Computed values

BaYSe₂F (P4/mmm, No. 123), Sr_Y, 1 of 8 replaced
functional: HSE06
remark: doubtful
substitution energy: 3.0 eV

Pt3Sb2 (Ibam), (110) surface, 22.3 Å film
functional: HSE06
remark: doubtful: it includes the strain energy of another functional's geometry
specific surface energy: 1.4 J m⁻²

ordered Hg₀.₃₇₅Zn₀.₆₂₅S₀.₁₂₅Se₀.₈₇₅ (Pm, No. 6), neutral Sᵢ, 32-atom supercell
functional: HSEsol
calculated max. energy gap near E_F: 1.167 eV
calculated E_gap (HOMO-LUMO): 1.167 eV

MgPd₂As (Pnma, No. 62), neutral Pd_Mg, relative to the pure elements, supercell of 32 atoms
functional: r2SCAN
ΔE_f: 1.3 eV

Ba2Ta2O7 (C2/m)
functional: PBEsol
minimum optical phonon frequency ω_min at the Γ point (imaginary modes negative): 57.52 cm⁻¹

MgSc3Ir2 (P4/mmm), (110) surface, 6.6 Å film
functional: rev-vdW-DF2
remark: doubtful
D(E) averaged from about 0.2 eV below to about 0.2 eV above E_F: 0.905 states/eV per atom

FeSeO₄ (Pmn2₁, No. 31)
functional: SevenNet-l3i5 (machine-learned potential)
remark: not the ground state
minimum optical phonon frequency ω_min at the Γ point (imaginary modes negative): 74.66 cm⁻¹

TiGe₂, (0001)-oriented slab, thickness of about 11 Å, with substitution of the outermost Ti by V
functional: PBEsol
WF: 4.4 eV

MgTiFe₄ (F4̄3m, No. 216)
functional: PBEsol+DMFT
maximum long-time d-shell magnetic moment in the paramagnetic phase: 1.195 Bohr magnetons
max. d-shell μ_inst: 2.104 Bohr magnetons

Bi2In2Sb2Te9, Mg substituting for Bi in a sheet, 1 in 4
functional: SevenNet-l3i5 (machine-learned potential)
substitution energy: -0.9 eV

Sb4Se3Te3 (Cm), sheet, 2 layers
functional: HSE06@PBE
remark: doubtful
conduction band minimum below the vacuum level: 4.6 eV

Cs₃TeO₃F₃ (R3, No. 146), S_O, 1 of 9 replaced
functional: HSE06
a-axis length: 6.903 Å
c-axis lattice parameter: 16.95 Å
average distance from the impurity site to its closest neighbour: 2.318 Å
per-atom volume change ΔV/V_0: 4.472 %

WTe₃O₁₂ (R3̄, No. 148)
functional: MACE-MPA-0 (machine-learned potential)
VRH shear modulus G: 91.99 GPa
Hill Young's modulus E_H: 207.3 GPa
max. Γ phonon freq. (computed cell): 865.4 cm⁻¹
mixing energy relative to TeO₃ and WO₃ in the R3̄c structure: 7.207 meV per atom
Poisson's ratio from the Hill-averaged bulk and shear moduli: 0.127
longitudinal acoustic velocity (polycrystalline average): 5.818 km s⁻¹

ordered Ga₀.₃₇₅Al₀.₆₂₅As (Pm, No. 6), Si_Al (site 2 of 5), 1 of 10 replaced
functional: MS-PBEl
remark: doubtful: it includes the strain energy of another functional's geometry
substitution energy: 2.1 eV

MgZn₂Se₂Te (Cm, No. 8)
functional: WC
cell volume per atom: 25 Å^3/atom

GaAl₅P₄As₂ (P3m1, No. 156), neutral V_P (site 4 of 4), relative to the pure elements, supercell of 36 atoms
functional: HSE06
remark: doubtful: it includes the strain energy of another functional's geometry
ΔE_f: 4.7 eV

IrCo2NiGa4 (R-3m), (10-10) surface, 4.7 Å film
functional: r2SCAN
D(E) averaged from about 0.2 eV below to about 0.2 eV above E_F: 0.444 states/eV per atom
spin polarisation of the electronic states near the Fermi level: -17.97 %
largest atomic spin magnetic moment: 1.823 Bohr magnetons

Ca₃InN₃(0001) surface (P6₃/m, No. 176), slab thickness = 10.0 Å
functional: r2SCAN+SOC
ionization energy: 4.1 eV

Ga₄N₃As (Cm, No. 8), Pb_Ga (next to 3 N), 1 of 16 replaced
functional: MACE-MPA-0 (machine-learned potential)
substitution energy: 2.2 eV

W₄Mo₃(110) surface (C2/m, No. 12), slab thickness = 4.3 Å
functional: PET-OMAD-S (machine-learned potential)
specific surface energy: 3.4 J m⁻²

YZrBi (I4/mmm, No. 139)
functional: PBEsol
ΔE_f: -0.7 eV/atom

W₃B₂ (P4/mbm, No. 127), neutral V_W (4-fold site), 30-atom cell, W-rich growth conditions
functional: MS0
remark: doubtful: it includes the strain energy of another functional's geometry
ΔE_f: 1.2 eV

scheelite LuVO₄, Ti_Lu, 1 of 4 replaced
functional: PBEsol
substitution energy: 3.0 eV

TiV (P4/nmm, No. 129)
functional: MACE-MPA-0 (machine-learned potential)
elastic stiffness constant C44: 6.33 GPa
Poisson's ratio from the Hill-averaged bulk and shear moduli: 0.425
longitudinal acoustic velocity (polycrystalline average): 4.854 km s⁻¹
transverse acoustic velocity v_T in polycrystalline form: 1.754 km s⁻¹
Debye temperature (elastic): 239.4 K
expt.: TiV (alloy, Im-3m): Debye temperature 262 K (calorimetric, low-temperature specific heat)

WMoC (P-3m1), (10-10) surface, 5.3 Å film
functional: v2-sregTM
WF: 3.9 eV

NbW₃S₆Se₂ (P3m1, No. 156)
functional: optB88-vdW
D(E) averaged from about 0.4 eV below to about 0.4 eV above E_F: 0.208 states/eV per atom

ScCuO₂, (112̄0)-oriented slab, thickness of about 10 Å, with substitution of the outermost Sc by Y
functional: HSEsol
ionization energy: 4.0 eV

hexagonal close-packed Al, Ga_Al, 1 of 48 replaced
functional: PBEsol
substitution energy: 0.1 eV

ordered In₀.₇₅Al₀.₂₅P₀.₅As₀.₅ (Fmm2, No. 42)
functional: PBEsol
VRH shear modulus G: 32.25 GPa
Hill Young's modulus E_H: 83.08 GPa
Poisson's ratio from the Hill-averaged bulk and shear moduli: 0.288
empirical Vickers hardness estimate: 4.870 GPa
longitudinal acoustic velocity (polycrystalline average): 4.762 km s⁻¹
transverse acoustic velocity v_T in polycrystalline form: 2.598 km s⁻¹

LuCuO₃ (R3̄c, No. 167)
functional: PBEsol
ΔE_f: -2.0 eV/atom

NdSeF (P4/nmm), (100) surface, 6.0 Å film
functional: PBEsol
total magnetic moment per atom: 1.0 μB per atom

La3PdSn3Ge2 (P-62m)
functional: PET-MAD-S 1.6 (machine-learned potential)
elastic stiffness constant C44: 28.89 GPa
Poisson's ratio from the Hill-averaged bulk and shear moduli: 0.385